Simulation summary

Q: What does DFT-PBE give for the (010) surface of NbRu3Al2 (Cmmm) (12.7 Å film)?
A: The work function is 4.72 eV.

Task: estimate the DFT-PBEsol result for the (100) face of Ge2Si (No. 74) (d_slab = 7.9 Å, hydrogen termination).
Answer: surface energy relative to the bulk and H2 molecules 0.298 J/m²

Q: What does DFT-PBEsol give for I substituting for Se in a sheet of Al2SeS (1 in 9)?
A: The substitution energy is 1.51 eV.

Task: estimate the DFT (LDA) result for the (010) surface of WMo (Cmmm) (9.0 Å film) (remark: doubtful: it includes the strain energy of another functional's geometry).
Answer: surface energy 3.41 J/m²

Task: estimate the DFT-PBE result for Zr4CoAu (No. 97).
Answer: volume 19.8 Å³ per atom

Task: estimate the DFT (r2SCAN) result for the (100) face of D023 hafnium trialuminide (3.9 Å thick film) (remark: doubtful: it includes the strain energy of another functional's geometry).
Answer: surface energy 1.86 J/m²

Task: estimate the DFT-PBEsol result for the point defect B(C) (site 1 of 2) in Si5C2Ge3 (No. 8) (site fraction 1/6).
Answer: substitution energy -1.43 eV

Task: estimate the DFT-PBE result for InBi (P4/nmm) (remark: doubtful).
Answer: mean Fermi velocity 6.664 10⁵ m/s

Task: estimate the DFT-PBEsol result for a sheet of MnSb2F12.
Answer: largest spin moment on one atom 4.138 μB

Task: estimate the DFT-PBEsol result for the point defect Va(P)^× in CaNiZnP2 (No. 119) (25-atom supercell).
Answer: mean outward shift of the defect site's first shell of neighbours -0.216 Å and largest shift of a host atom 0.720 Å

Task: estimate the PET-OMat-S (machine-learned potential) result for the (100) face of LaIrGe3 (No. 107) (6.7 Å thick film).
Answer: surface energy 0.93 J/m²

Task: estimate the DFT-PBEsol result for Cd2Zn2SnGeO8 (Pmm2).
Answer: volume 12.4 Å³ per atom

Q: What does MACE-MPA-0 (machine-learned potential) give for a neutral O interstitial in Ti (P6/mmm) (36-atom cell, from the pure elements)?
A: The defect formation energy is -5.88 eV.

Q: What does MACE-MPA-0 (machine-learned potential) give for Sr (Fm-3m)?
A: The shear modulus (Hill average) is 7.79 GPa, the Young's modulus (Hill average) is 19.75 GPa, the elastic constant C11 is 21.06 GPa, the elastic constant C12 is 10.70 GPa, the elastic constant C44 is 10.24 GPa and the Poisson's ratio (Hill average) is 0.268.
As measured, Sr (Fm-3m) has a shear modulus of 6.03 GPa (α (A1), 298 K), a Young's modulus of 15.6 GPa, a C11 of 14.7 GPa (single crystal, 298 K), a C12 of 12.04 GPa (from measured phonon spectra), a C44 of 9.9 GPa (from measured phonon spectra) and a Poisson's ratio of 0.28 (fcc, polycrystal, derived from measured elastic moduli).

Q: What does DFT-PBE give for Sc2PBr3 (No. 123)?
A: The density of states within about 0.4 eV of the Fermi level is 0.337 states/eV per atom, the shear modulus (Hill average) is 32.03 GPa, the Young's modulus (Hill average) is 80.34 GPa, the elastic constant C11 is 120.8 GPa, the elastic constant C12 is 25.49 GPa and the elastic constant C13 is 10.24 GPa.

Q: What does PET-OMat-S (machine-learned potential) give for MnFeNi2 (No. 99)?
A: The volume is 11.1 Å³ per atom.